LuS$_{2}$ [C2/m, monoclinic] was studied in WC, where its theoretical minimum direct band gap equals 1.972 eV.

Bi$_{3}$O$_{4}$I [P4/mmm, tetragonal] was studied in DFT-HSE06, where its theoretical minimum direct band gap equals 2.628 eV and its hole conductivity effective mass (directional harmonic mean) equals 0.682 m_0.

MgCs$_{2}$SiTeSe$_{3}$ [Cm, monoclinic] was studied in DFT-HSE06, where its theoretical minimum direct band gap equals 3.382 eV, its hole conductivity effective mass (directional harmonic mean) equals 0.594 m_0 and its median optical excitation energy equals 6.624 eV.

In experiments on SnS0.75Se0.25 (alloy, orthorhombic, Pnma), the smallest direct gap is 1.2 eV (film, UV-Vis transmission). Within N12, Sn$_{4}$SeS$_{3}$ [Pm, monoclinic] (-3.6% biaxial strain in the (010) plane, other dimensions held) is found to have a theoretical minimum direct band gap of 0.574 eV.

Within vdW-DF-C09, La$_{2}$PbHfO$_{6}$ [R3, rhombohedral] is found to have a theoretical minimum direct band gap of 3.130 eV.

As measured, ZnGeAs2 (I-42d) has a band gap of 1.15 eV (chalcopyrite, at Γ). Within evGW@r2SCAN, chalcopyrite ZnGeAs$_{2}$ is found to have a theoretical minimum direct band gap of 1.222 eV.

Within DFT (LDA), SrCaSn2O6 [P4/mmm] is found to have a theoretical minimum direct band gap of 2.374 eV.

NiPbH$_{6}$ [R$\bar{3}$m, rhombohedral] (-1.2% biaxial strain in the (10-10) plane) was studied in DFT-HSE06, where its theoretical minimum direct band gap equals 3.167 eV, its strain energy E$_{s}$ equals 0.945 meV atom⁻¹ and its average in-plane normal stress (+ tensile, − compressive) equals -1.111 GPa.

Within DFT (LDA), Sn$_{3}$Pb$_{3}$S$_{2}$Te$_{4}$ [Pm, monoclinic] (+0.5% uniaxial strain along [100]) (remark: doubtful: the gap is so narrow that the bands may be crossed or inverted) is found to have a theoretical minimum direct band gap of 0.045 eV.

In experiments on unstrained InP (F-43m), the hole mass is 0.6 m_e (300 K). In experiments on unstrained InP (zincblende, F-43m), the band gap is 1.34 eV (300 K, direct). zincblende InP (+2.25% shear strain between [001] and [110]) was studied in DFT-HSE06, where its theoretical minimum direct band gap equals 1.323 eV, its hole conductivity effective mass (directional harmonic mean) equals 0.196 m_0, its strain energy E$_{s}$ equals 1.644 meV atom⁻¹ and its shearing stress equals 1.068 GPa.

Within DFT-HSE06, CsYbF$_{3}$ [Pm$\bar{3}$m, cubic] (remark: 4f levels left out) is found to have a theoretical minimum direct band gap of 9.473 eV and a median optical excitation energy of 15.94 eV.

Cd2GeSiN4 [I-42m] (+1.5% biaxial strain in the (001) plane) was studied in MS-B86bl, where its theoretical minimum direct band gap equals 0.707 eV.

Within DFT (LDA), Cu2ZnCdGa2S6 [P1] (+2.4% biaxial strain in the (001) plane) is found to have a theoretical minimum direct band gap of 0.372 eV.

Experimentally, SnO2 (rutile, P42/mnm) has a band gap of 3.7 eV. Within TASK, fluorite-type SnO$_{2}$ is found to have a theoretical minimum direct band gap of 3.188 eV.

When unstrained YN (Fm-3m) is measured, the smallest direct gap is 1.45 eV (powder, optical absorption edge). Within DFT-HSE06, rocksalt YN (-1.5% biaxial strain in the (111) plane, other dimensions held) is found to have a theoretical minimum direct band gap of 1.419 eV, a strain energy E$_{s}$ of 9.179 meV atom⁻¹ and an average in-plane normal stress (+ tensile, − compressive) of -6.956 GPa.

Within vdW-DF3-opt1, Li$_{3}$CuI$_{4}$ [Amm2, orthorhombic] is found to have a theoretical minimum direct band gap of 2.160 eV.

Within r2SCAN+SOC, Y$_{3}$LuC$_{3}$ [Cc, monoclinic] is found to have a theoretical minimum direct band gap of 0.766 eV.

NaLi$_{2}$Rh$_{3}$Se$_{6}$ [R$\bar{3}$, rhombohedral] was studied in TPSS, where its theoretical minimum direct band gap equals 0.850 eV.

Within MN15, Sc3InGaN5 [Imm2] is found to have a theoretical minimum direct band gap of 3.840 eV.

Within DFT-r2SCAN, Mg$_{2}$ZnAs$_{2}$ [Ibam, orthorhombic] is found to have a theoretical minimum direct band gap of 0.281 eV.

Within DFT (LDA), C$_{14}$H$_{12}$N$_{2}$S$_{4}$ [P$\bar{1}$, triclinic] (at 2 GPa) is found to have a theoretical minimum direct band gap of 0.643 eV.

HfSiO$_{4}$ [I4$_{1}$/amd, tetragonal] (+1% uniaxial strain along [001], other dimensions held) was studied in DFT-HSE06, where its theoretical minimum direct band gap equals 7.604 eV, its strain energy E$_{s}$ equals 1.501 meV atom⁻¹ and its uniaxial stress σ (positive in tension) equals 4.960 GPa.

Within r2SCAN+D3(BJ), C14H16N2S6 [P-1] (at 4 GPa) (remark: doubtful) is found to have a theoretical minimum direct band gap of 1.234 eV.

Br1 Cl2 Li2 Rb1 [Immm] (-0.8% uniaxial strain along [010]) was studied in N12-SX, where its theoretical minimum direct band gap equals 6.189 eV.

Within DFT-HSE06, MnNF [Pmn2$_{1}$, orthorhombic] (at 8 GPa) is found to have a theoretical minimum direct band gap of 1.298 eV and a maximum spin magnetic moment on a single atom of 2.777 μ_B.

Cd$_{2}$Hg$_{4}$Se$_{3}$S$_{3}$ [P1, triclinic] (-1% biaxial strain in the (010) plane) was studied in DFT-HSE06, where its theoretical minimum direct band gap equals 0.650 eV, its strain energy E$_{s}$ equals 1.667 meV atom⁻¹ and its average in-plane normal stress (+ tensile, − compressive) equals -0.880 GPa.

Within B3PW91, RbZn$_{4}$P$_{3}$ [R$\bar{3}$m, rhombohedral] is found to have a theoretical minimum direct band gap of 1.786 eV.

Ag$_{2}$C$_{2}$N$_{2}$SeS [Pm, monoclinic] was studied in DFT-HSE06, where its theoretical minimum direct band gap equals 3.488 eV and its hole conductivity effective mass (directional harmonic mean) equals 0.608 m_0.

In experiments on InGa4N5 (alloy, P63mc), the band gap is 2.66 eV (film, 45 nm, band-edge photoluminescence peak). Within SCAN0, InGa$_{4}$N$_{5}$ [Cm, monoclinic] (at 6 GPa) is found to have a theoretical minimum direct band gap of 3.271 eV.

Within Hartree-Fock, CdHg$_{3}$Zn$_{4}$Se$_{8}$ [P3m1, trigonal] (-0.8% biaxial strain in the (10-10) plane) is found to have a theoretical minimum direct band gap of 6.492 eV.

C$_{6}$F$_{6}$ [P2$_{1}$/c, monoclinic] was studied in HSE06+D3(BJ), where its theoretical minimum direct band gap equals 4.779 eV and its hole conductivity effective mass (directional harmonic mean) equals 3.619 m_0.

SnPtS2Se2 [Pm] was studied in HSE06+D3(BJ), where its theoretical minimum direct band gap equals 1.164 eV.